Task: estimate the r²SCAN-L result for TaNi3 (P21/m).
Answer: formation energy -0.34 eV atom⁻¹

Task: estimate the DFT (LDA) result for tetragonal BaCuSF (barium copper sulfur fluoride) (P4/nmm).
Answer: formation energy -2.21 eV atom⁻¹

Task: estimate the BLYP result for orthorhombic LuFeO3 (Pnma).
Answer: formation energy -2.49 eV atom⁻¹

Q: What does r²SCANh give for hexagonal Ba1 Sn5 (P6/mmm)?
A: The formation energy is -0.26 eV atom⁻¹.

Q: What does vdW-DF3-opt2 give for L12 NbRh3?
A: The formation energy is -0.54 eV atom⁻¹.

Q: What does SCAN give for tetragonal As2 Na2 O1 Ti2 (I4/mmm)?
A: The formation energy is -1.43 eV atom⁻¹.

Q: What does revPBE give for monoclinic Ag7 P3 Pb1 S12 (P2_1/c) (remark: it relaxed far from the starting structure)?
A: The formation energy is -0.20 eV atom⁻¹.

Q: What does PET-OMat (a learned potential that was trained on PBE), at its own relaxed structure and not DFT's give for orthorhombic YbCl2 (ytterbium(II) chloride) (Pbca)?
A: The formation energy is -1.72 eV atom⁻¹.
In the lab, it shows a formation enthalpy of -2.764 eV/atom (298 K).

Task: estimate the DFT-PBEsol result for AgAuTe4 (P2/c).
Answer: formation energy -0.07 eV atom⁻¹

Q: What does HSE06+D3 give for orthorhombic In2Te3 (indium(III) telluride) (Imm2)?
A: The formation energy is -0.35 eV atom⁻¹.
When In2Te3 (F-43m) is measured, the formation enthalpy is -47 kcal/mol (298 K).

Task: estimate the LAK result for MoBr3 (Pmmn).
Answer: formation energy -0.88 eV atom⁻¹
In the lab, MoBr3 (phase not stated) shows a formation enthalpy of -283.7 kJ/mol (298.15 K, equilibrium measurements).

Q: What does r²SCAN0 give for TlTiO(PO4) (Pna21)?
A: The formation energy is -2.63 eV atom⁻¹.

Q: What does PBE0 give for C15 YIr2 (Fd-3m)?
A: The formation energy is -0.88 eV atom⁻¹.
As measured, it has a formation enthalpy of -178 kJ/mol (give or take 0.029, by direct-synthesis calorimetry).

Q: What does RPA give for Cu3Au-type PdCu3 (r2SCAN-optimized structure)?
A: The formation energy is -0.14 eV atom⁻¹.

Q: What does vdW-DF3-opt2 give for orthorhombic V2C (divanadium carbide) (Pbcn)?
A: The formation energy is -0.53 eV atom⁻¹.
Experiment gives V2C (phase not stated) a formation enthalpy of -147.28 kJ/mol (298 K).

Q: What does rev-vdW-DF2 give for rock-salt strontium telluride?
A: The formation energy is -1.79 eV atom⁻¹.

Q: What does DFT-HSE06 give for RuGa2 (Fddd)?
A: The formation energy is -0.54 eV atom⁻¹.
In the lab, it shows a formation enthalpy of -123 kJ/mol (give or take 0.017, by direct synthesis calorimetry).

Task: estimate the optB88-vdW result for orthorhombic B15 Na1 (Imma).
Answer: formation energy -0.08 eV atom⁻¹

Task: estimate the MS2 result for beta-potassium borohydride.
Answer: formation energy -0.48 eV atom⁻¹
Experimentally, KBH4 (Fm-3m) has a formation enthalpy of -227.4 kJ/mol, or -0.3928 eV/atom (298 K).

Task: estimate the rVV10 result for monoclinic TaCl4 (tantalum tetrachloride) (C2/m).
Answer: formation energy -1.51 eV atom⁻¹
In the lab, it shows a formation enthalpy of -705 kJ/mol (monoclinic, 298 K).

Task: estimate the PBE+D3 result for L12 LuPd3.
Answer: formation energy -0.89 eV atom⁻¹

Q: What does rev-vdW-DF2 give for B1 sodium chloride?
A: The formation energy is -1.98 eV atom⁻¹.
Experiment gives it a formation enthalpy of -411.15 kJ/mol, or -2.1306 eV/atom (298.15 K).

Q: What does B3LYP give for tetragonal zircon bismuth vanadate?
A: The formation energy is -2.12 eV atom⁻¹.

Task: estimate the RPA result for HgCl2 (Pnma) (on the r2SCAN+rVV10 structure).
Answer: formation energy -0.75 eV atom⁻¹
As measured, HgCl2 (Pnma) has a formation enthalpy of -224.3 kJ/mol (orthorhombic).

Task: estimate the DFT-PBEsol result for cubic USi3 (uranium trisilicide) (Pm-3m).
Answer: formation energy -0.45 eV atom⁻¹
Experiment gives it a formation enthalpy of -31.6 kcal/mol, or -0.343 eV/atom (298 K).

Task: estimate the HSEsol result for Heusler LiPd2Ge (Fm-3m).
Answer: formation energy -0.72 eV atom⁻¹

Task: estimate the DFT-r2SCAN result for A15 Mo3Ga.
Answer: formation energy -0.19 eV atom⁻¹
Measurements on it find a formation enthalpy of -66.4 kJ/mol (powder, high-temperature direct synthesis calorimetry).

Q: What does HSE06+D3 give for KH (Fm-3m)?
A: The formation energy is -0.31 eV atom⁻¹.
In the lab, it shows a formation enthalpy of -58 kJ/mol (298 K, calorimetry).

Q: What does PET-OMATPES (a learned potential that was trained on r²SCAN), at its own relaxed structure and not DFT's give for fluorite-type cobalt disilicide (Fm-3m)?
A: The formation energy is -0.41 eV atom⁻¹.
As measured, it has a formation enthalpy of -103 kJ/mol.

Task: estimate the PET-OMATPES (a learned potential that was trained on r²SCAN), at its own relaxed structure and not DFT's result for NaCl-type thorium mononitride.
Answer: formation energy -1.74 eV atom⁻¹
Experiment gives it a formation enthalpy of -90.6 kcal/mol (298 K, derived using literature Th3N4 formation enthalpy and assumed heat capacity change, N2 equilibrium pressure).

Task: estimate the AM05 result for beta-NbPt3.
Answer: formation energy -0.69 eV atom⁻¹

Task: estimate the r²SCAN+rVV10 result for orthorhombic CsOH (cesium hydroxide) (Cmc2_1).
Answer: formation energy -1.47 eV atom⁻¹
In the lab, CsOH (Cmcm) shows a formation enthalpy of -97.2 kcal/mol, or -1.41 eV/atom (298 K).